* cubic CaZrO3 (Pm-3m): B3LYP calculated minimum direct band gap 5.64 eV
* orthorhombic LaGaO3 (Pnma): rev-vdW-DF2 calculated minimum direct band gap 3.62 eV [measured: band gap 4.4 eV (orthorhombic perovskite)]
* α-MnMoO4 (C2/m, no. 12): r2SCAN0 calculated minimum direct band gap 4.89 eV
* orthorhombic GdFeO3 (Pnma, no. 62): HSEsol calculated minimum direct band gap 3.53 eV [measured: band gap 2.18 eV (powder, UV-vis diffuse reflectance)]
* alpha-Bi2Mo3O12: PBE0 calculated minimum direct band gap 4.73 eV [measured: band gap 2.88 eV]
* double perovskite Cs2NaBiCl6: LDA calculated minimum direct band gap 3.79 eV
* zinc-blende AlP (F-43m), on the r2SCAN structure: DD-RSH-CAM calculated minimum direct band gap 4.33 eV [measured: smallest direct gap 3.62 eV (zincblende, 300 K, excitonic gap, photoluminescence)]
* orthorhombic Ba3P3O10Cl (Pca21, no. 29), single point on the r2SCAN geometry: B3LYP calculated minimum direct band gap 7.35 eV
* orthorhombic Cs2MgGe3Se8 (P212121, no. 19): vdW-DF3-opt2 calculated minimum direct band gap 1.25 eV [measured: band gap 2.04 eV (orthorhombic)]
* monoclinic Cs2SnP2Se6 (P21/c, no. 14): PBE0 calculated minimum direct band gap 3.52 eV [measured: band gap 2.06 eV (monoclinic)]
* Ag5SbS4 (Cmc21): HSE06+D3 calculated minimum direct band gap 1.51 eV [measured: band gap 1.6 eV (stephanite)]
* tetragonal ThOTe (P4/nmm, no. 129): revPBE (remark: it relaxed far from the starting structure) calculated minimum direct band gap 0.93 eV [measured: optical gap 1.45 eV (at an unstated temperature, by optical absorption, on a single crystal)]
* chalcopyrite AgInS2 (I-42d, no. 122): revPBE+D3 calculated minimum direct band gap 0.50 eV [measured: band gap 1.9 eV (chalcopyrite, 298 K, low-temperature form)]
* orthorhombic Cd2SnO4 (Pbam, no. 55): PBE0 calculated minimum direct band gap 2.80 eV
* rock-salt SnTe (Fm-3m): HSE calculated minimum direct band gap 0.22 eV [measured: band gap 0.3 eV (rock-salt, 0 K, direct)]
* BaFeF4 (Cmc21): HSE calculated minimum direct band gap 3.92 eV
* beta-Ga2O3 (C2/m, no. 12): HSE06+D3 calculated minimum direct band gap 4.35 eV [measured: smallest direct gap 4.9 eV (β, ARPES)]
* cubic SiB6 (Pm-3m, no. 221): HSEsol calculated minimum direct band gap 1.02 eV [measured: SiB6 (Pnnm): band gap 0.5 eV (approximate)]
* B3 BeSe: HSE calculated minimum direct band gap 5.38 eV [measured: smallest direct gap 5.5 eV (zincblende, direct gap at zone centre)]
* Ba2ZrS4 (I4/mmm), on the r2SCAN+rVV10 structure: G0W0 from r2SCAN calculated minimum direct band gap 1.96 eV
* orthorhombic Ca10Ge16B6O51 (Pba2, no. 32): HSEsol calculated minimum direct band gap 5.17 eV
* Si2ON2 (Cmc21): r2SCAN0 calculated minimum direct band gap 7.68 eV
* LiGaSe2 (Pna21): GGA-PBE calculated minimum direct band gap 2.05 eV [measured: band gap 3.13 eV (295 K, optical transmittance)]
* gamma-CuI (F-43m): BEEF-vdW calculated minimum direct band gap 1.15 eV [measured: band gap 3.0 eV (approximate)]
* monoclinic RbInS2 (C2/c, no. 15), at the r2SCAN+rVV10 geometry: G0W0 from r2SCAN calculated minimum direct band gap 3.95 eV
* tetragonal ZnBr2 (I41/acd, no. 142): PBE0 (remark: it relaxed far from the starting structure) calculated minimum direct band gap 5.58 eV
* SrMn2As2 (P-3m1): r2SCANh calculated minimum direct band gap 2.01 eV
* orthorhombic LiGaO2 (Pna21, no. 33): r²SCAN calculated minimum direct band gap 3.97 eV [measured: band gap 5.2 eV]
* monoclinic Ga2Se3, single point on the r2SCAN geometry: r2SCANh calculated minimum direct band gap 2.17 eV [measured: band gap 1.98 eV (β, 300 K, electrical)]
* CoSb3 skutterudite: r2SCAN0 calculated minimum direct band gap 1.57 eV [measured: band gap 0.04 eV (skutterudite, single crystal, Shubnikov-de Haas)]
* orthorhombic Bi2I4O13 (P212121, no. 19): r2SCAN0 calculated minimum direct band gap 5.72 eV
* c-BP, single point on the r2SCAN geometry: QSGW with the vertex calculated minimum direct band gap 4.61 eV [measured: BP (F-43m): smallest direct gap 4.25 eV (film, photo- and electroreflectance)]